Computed values

* Ti2GaS (space group R3m): HSE06 ΔH_f -0.89 eV atom⁻¹
* Cu2O (space group Cmcm): BEEF-vdW mean atomic volume 14.5 Å³/atom; vs observed: Cu2O (Pn-3m): volume = 12.96 Å³/atom (diffraction)
* SrZn2Ag3 (space group P6/mmm): r²SCAN ΔH_f -0.22 eV atom⁻¹
* Ti2PdAl3 (space group R-3m): r²SCAN ΔH_f -0.62 eV atom⁻¹
* zinc-blende InN: PBEsol direction-averaged lattice contribution to the thermal conductivity at 300 K 114.1 W/(m K), isotropic average of the lattice thermal conductivity tensor at 300 K in the absence of isotopic disorder 115.5 W/(m K); vs observed: InN (P63mc): thermal conductivity = 120 W/(m K) (295 K)
* VIr (space group P21/m), cell parameters taken from NbIr: LDA DOS near E_F (about ±0.2 eV) 1.074 states/eV per atom, Fermi-surface average of v_F 2.861 10⁵ m/s
* AgBiSTe (space group R3m): PET-OMAD-S (machine-learned potential) isotropic shear modulus μ (Hill approximation) 24.63 GPa, isotropic Young's modulus in the Voigt–Reuss–Hill (VRH) scheme 64.66 GPa, elastic stiffness coefficient c11 93.25 GPa, elastic stiffness coefficient c12 44.92 GPa, elastic stiffness coefficient c13 41.06 GPa, elastic stiffness coefficient c33 79.83 GPa
* La3Zn2Ge (space group P4/mmm): SevenNet-l3i5 (machine-learned potential) elastic stiffness coefficient c44 26.93 GPa, Poisson's ratio from the Hill-averaged bulk and shear moduli 0.354, polycrystalline longitudinal sound velocity 3.332 km/s, isotropic aggregate V_S 1.584 km/s, Θ_D (elastic) 177.8 K
* B2NP (space group P-4m2), at 4 GPa: r²SCAN lowest Γ-point phonon frequency excluding acoustic modes (imaginary reported as negative) 427.5 cm-1, direction-averaged lattice contribution to the thermal conductivity at 300 K 117.8 W/(m K), κ_L (⊥ c, 300 K) 118.5 W/(m K), lattice thermal conductivity κ_L along c at 300 K 116.5 W/(m K), isotropic average of the lattice thermal conductivity tensor at 300 K in the absence of isotopic disorder 125.8 W/(m K)
* Hg4Al (space group Immm): PBEsol theoretical density 12.60 g cm⁻³, mean nearest-neighbor separation 3.076 angstrom, lattice parameter a 3.233 angstrom, length of lattice vector b 4.199 angstrom, unit cell dimension c 16.10 angstrom, average nearest-neighbor distance at the 12-coordinate Hg site 3.153 angstrom
* Hf2PtS4Se2 (space group P3m1): vdW-DF3-opt1 direction-averaged hole mass m_h (harmonic mean) 1.196 m0
* ordered Cs0.75Rb0.25Te (space group Pm): PBEsol mean atomic volume 41.5 Å³/atom
* VInBiF6 (space group P3): N12-SX theoretical band gap 2.21 eV
* SnGe5 (space group P3m1): PBEsol lowest Γ-point phonon frequency excluding acoustic modes (imaginary reported as negative) 44.02 cm-1
* RbKAlF5 (space group Pmmm), +1.5% [010]/[100] shear strain: r²SCAN strain energy per atom 0.181 meV per atom, shear stress 0.227 GPa
* Hf2CN4 (space group P-3m1): SCAN+rVV10 ΔH_f -1.40 eV atom⁻¹
* NiB (space group Pnma): LDA mean atomic volume 7.7 Å³/atom; vs observed: NiB (Cmcm): volume = 8.02 Å³/atom (diffraction)
* CsC2O2 (space group C2/m), +2.4% uniaxial strain along [010]: HSE06 theoretical direct band gap 4.353 eV
* InAl5P4Sb2 (space group P3m1): r²SCAN ΔH_f -0.45 eV atom⁻¹
* ZrTaC2 (space group R-3m): MACE-MPA-0 (machine-learned potential) mean atomic volume 12.0 Å³/atom
* RbInSe (space group Cmcm), +2% uniaxial strain along [010], other dimensions held: r²SCAN mean nearest-neighbor separation 3.008 angstrom, minimum distance from Rb to its nearest neighbors 3.475 angstrom, maximum distance from Rb to its first-shell neighbors 4.436 angstrom
* CoSnSb (space group F-43m): PBEsol theoretical band gap 0.00 eV
* Pd2Cu2InSn (space group I4mm), +0.8% biaxial strain in the (110) plane: r²SCAN mean atomic volume 16.8 Å³/atom
* Sr2Bi2O7 (space group Imma), +0.5% biaxial strain in the (010) plane: LDA theoretical band gap 0.41 eV